Calculated properties

Hg5Se3Te2 (Imm2) (at 1 GPa) was studied in DFT-PBEsol, where its calculated band gap equals 0.00 eV.
Cl₂Po (P4/mmm) (relaxed from P4/mmm) was studied in DFT-HSE06, where its calculated band gap equals 0.00 eV.
Within SOGGA, GeS₆Sn₃Te₂ (P3m1) is found to have a calculated band gap of 0.00 eV.
R-Nb₂O₅ (C2/m) ((010)-plane biaxial strain: +1%) was studied in TASK, where its calculated band gap equals 3.41 eV. Experiment gives unstrained Nb2O5 (amorphous) a band gap of 3.4 eV.
Within DFT-r2SCAN, BeCd₃Mg₂Te₆ (P3m1) (-1.5% biaxial strain parallel to (0001), zero out-of-plane strain) is found to have a calculated band gap of 1.67 eV.
Within DFT-HSE06, MnO₈Re₂ (P-3m1) ((0001)-plane biaxial strain: +1.5%) (remark: not the ground state) is found to have a calculated band gap of 3.57 eV.
alpha-BMo (+3% strain applied along the [001] axis) was studied in DFT-HSE06, where its calculated band gap equals 0.00 eV. In the lab, unstrained BMo (α, I41/amd) shows a band gap of 0 eV (metallic, no gap).
Within HISS, AlNbO₆Sr₂ (Fm-3m) ((111)-plane biaxial strain: +2.25%) is found to have a calculated band gap of 5.21 eV.
Within DFT-HSE06, AgCsNpS₃ (Cmcm) (remark: doubtful) is found to have a calculated band gap of 1.94 eV.
Within WC, SrCuS2 (Cmcm) is found to have a calculated band gap of 0.00 eV.
Sr2Fe2OSe2F2 (I4/mmm) (no spin) was studied in DFT-r2SCAN, where its calculated band gap equals 0.00 eV.
Within DFT-HSE06, Pb2Hg3S4Se (Imm2) is found to have a calculated band gap of 1.32 eV.
Within DFT-r2SCAN, Hf3Nb3Ru4Ir2 (P4/mmm) (on the lattice of Hf3Zr3Ru4Ir2) is found to have a calculated band gap of 0.00 eV.
PtS (P4₂/m) (shear strain of +1.5% between the [100] and [001] directions) was studied in GFN1-xTB (tight binding), where its calculated band gap equals 0.37 eV. In experiments on unstrained PtS (P42/mmc), the optical gap is 0.8 eV (298 K).
Within AM05, Ba3In2O6 (I4/mmm) is found to have a calculated band gap of 0.97 eV. Experiment gives it a band gap of 2.8 eV (tetragonal, powder).
MgGeAs2 (I-42d) (+2.4% biaxial strain in the (100) plane) was studied in TASK, where its calculated band gap equals 1.75 eV.